FePdPt2 (P4/mmm), +1.5% uniaxial strain along [110] by DFT-PBEsol → volume per atom 14.3 Å^3/atom
ZrNi2B2 (I4/mmm) by DFT-r2SCAN → volume per atom 10.3 Å^3/atom
La2ScAlO6 (R-3) by r²SCAN+rVV10 → volume per atom 12.0 Å^3/atom
AuPbAs (P3m1) by DFT-PBEsol → volume per atom 23.6 Å^3/atom
BaLaMnO4 (I4mm) by MACE-MPA-0 (machine-learned potential) → volume per atom 15.1 Å^3/atom
Hf5TiSn2 (I4/mmm) by DFT-r2SCAN → volume per atom 21.0 Å^3/atom
KLiCu2Se2 (C2/m) by MACE-MPA-0 (machine-learned potential) → volume per atom 20.1 Å^3/atom
ZrGeO4 (Cmmm) by DFT-HSE06 → volume per atom 11.1 Å^3/atom [expt.: ZrGeO4 (I41/a): volume 10.41 Å³/atom (diffraction)]
orthorhombic WB, under uniaxial strain of -2.4% in the [010] direction by DFT-PBEsol → volume per atom 10.2 Å^3/atom [expt.: unstrained WB (I41/amd): volume 10.27 Å³/atom (diffraction)]
Mg2SnSiP4 (I-4) by DFT-r2SCAN → volume per atom 22.9 Å^3/atom
SrPd2SiSb (I4mm) by MS1 → volume per atom 20.8 Å^3/atom
B3 BeS, under biaxial strain of -1.5% in the (001) plane by MS-PBEl → volume per atom 14.3 Å^3/atom
SiSSe (I212121) by PET-OMAD-S (machine-learned potential) → volume per atom 23.6 Å^3/atom
BaPdO3 (P6322) by r²SCAN+D3(BJ) → volume per atom 16.9 Å^3/atom
Hg2Zn3SSe4 (R3m) by DFT-PBEsol → volume per atom 24.1 Å^3/atom
RbZn4P2Bi (R-3m) by SOGGA → volume per atom 22.5 Å^3/atom